DFT results

formula & space group & system & functional & remark & result & experimental value \\
\hline
monoclinic In₂GaAlS₅O & Cm & [010] axis strained uniaxially by -1.2% & r2SCAN & - & theoretical smallest direct gap 1.090 eV & - \\
8H-SiC & - & +1.6% biaxial strain parallel to (10-10) & PBEsol & - & volume 10.6 Å³ per atom & unstrained SiC (8-layer polytype, P63mc): volume = 10.34 Å³/atom (diffraction) \\
hexagonal WVP₂I₂ & P-6m2 & - & rev-vdW-DF2 & - & energy of formation 0.16 eV per atom & - \\
tetragonal Ga₄AlSbAs₄ & I-4m2 & - & GFN1-xTB (tight binding) & - & elastic constant C44 33.05 GPa; Poisson's ratio (Hill average) 0.302; Vickers hardness (empirical estimate) 3.955 GPa; longitudinal speed of sound in a polycrystal 4.334 km/s; transverse speed of sound in a polycrystal 2.306 km/s; elastic Debye temperature 264.1 K & - \\
tetragonal ordered CdSe₀.₅Te₀.₅ & P4/nmm & relaxed from the Pmn2_1 phase & LDA & doubtful: it includes the strain energy of another functional's geometry & energy of formation -0.31 eV per atom & - \\
HfZrCN & P21/m & +3.38% shear strain between [100] and [010] & LDA & - & density of states within about 0.2 eV of the Fermi level 0.260 states/eV per atom & - \\
orthorhombic W₂CrO₉ & Cmmm & - & PET-OMat-S (machine-learned potential) & without LO-TO splitting & top optical phonon 871 cm⁻¹ & - \\
hexagonal MoW₂N₃ & P-62c & -1% biaxial strain parallel to (11-20) & vdW-DF & - & density of states within about 0.4 eV of the Fermi level 0.540 states/eV per atom & - \\
orthorhombic Hf₂ZrTi₂N₅ & Imm2 & +0.8% biaxial strain parallel to (100) & r2SCAN & - & longest distance from Ti to its first shell of neighbours 2.238 Å; strain normal to the (100) plane -0.490 % & - \\
monoclinic VCuCl₂F & C2/m & at 3 gigapascals & revTPSS & - & theoretical band gap 0.71 eV & - \\
zincblende ZnS & - & - & PBE & - & theoretical smallest direct gap 2.155 eV & band gap = 3.8 eV (cubic, single crystal) \\
cubic CaCu₅ & F-43m & keeping the CaAu₅ lattice & PBEsol & - & theoretical band gap 0.00 eV & - \\
monoclinic Ca₂FeSbO₆ & P2₁/m & at 1.5 gigapascals & PBE & not the ground state & longest distance from Fe to its first shell of neighbours 2.116 Å; change in volume -1.170 % & - \\
cubic Fe & Fm-3m & under biaxial strain of +4.5% in the (110) plane, other dimensions fixed & PBEsol & - & mean distance to the nearest neighbour 2.407 Å; shortest distance from Fe to its first shell of neighbours 2.407 Å; longest distance from Fe to its first shell of neighbours 2.516 Å & - \\
In4GaAl3N8 & P3m1 & - & HSE06@PBE & - & theoretical smallest direct gap 1.561 eV & - \\
Mn₂AlB₂ MAB phase & Cmmm & - & PBE & - & net moment 0.15 μB per atom & - \\
tetragonal Sr₂NbZrO₆ & P4/mmm & - & MACE-MPA-0 (machine-learned potential) & - & energy of formation -3.11 eV per atom & - \\
trigonal ordered NbS₀.₇₅Se₁.₂₅ & P3m1 & +1.5% biaxial strain parallel to (0001) & PBE & - & theoretical band gap 0.00 eV & - \\
monoclinic ZrPtSe₄ & P2/m & - & PBE+D3(BJ) & - & bulk modulus 41 GPa & - \\
L11 PtCo & R-3m & - & PET-OMat-S (machine-learned potential) & - & volume 13.6 Å³ per atom & PtCo (P4/mmm): volume = 13.34 Å³/atom (diffraction) \\
monoclinic InZnSiN₃ & Cc & - & HSE06@PBE & - & theoretical smallest direct gap 3.213 eV & - \\
monoclinic W₂MoGe₃Si₃ & Cm & [001] axis strained uniaxially by -1.5% & PBEsol & - & theoretical band gap 0.00 eV & - \\
trigonal LaAlInN₃ & P3m1 & - & PBEsol & - & lowest optical phonon at the zone centre (negative if imaginary) 62.23 cm⁻¹ & - \\
rhombohedral BaSrHf₂O₆ & R3m & keeping the BaSrTi₂O₆ lattice & PBE & - & hole mass (harmonic mean over directions) 1.161 m_e & - \\
rhombohedral GeC & R-3m & at 1.5 gigapascals & LDA & - & mean electron mass 0.28 electron masses & - \\
delafossite ScCuO₂ & R-3m & at 4.5 gigapascals & PBEsol & - & static permittivity 12.8 & - \\
rhombohedral MoTaCSi & R3m & - & LDA & - & volume 13.1 Å³ per atom & - \\
hexagonal V₄C₃Si & P6₃/mmc & keeping the Nb₄C₃Si lattice & PBEsol & - & density of states within about 0.4 eV of the Fermi level 0.833 states/eV per atom & - \\
ordered MoSe₀.₅S₁.₅ & - & atomically thin sheet & HSE06@PBE & doubtful & electron affinity 3.34 eV & - \\
orthorhombic KScHf₂O₆ & Amm2 & - & revTPSS & - & volume 13.8 Å³ per atom & - \\
tetragonal ordered Hf₀.₂Zr₀.₈O₂ & I4/mmm & -1.5% biaxial strain parallel to (001) & SevenNet-l3i5+D3(BJ) (machine-learned potential) & - & energy relative to the unstrained cell 7.272 meV/atom; mean in-plane stress, positive in tension -6.722 GPa & - \\
trigonal ordered GaSe₀.₂₅S₀.₇₅ & P3m1 & under biaxial strain of +1.5% in the (0001) plane, other dimensions fixed & LDA & - & hole mass (harmonic mean over directions) 0.278 m_e & - \\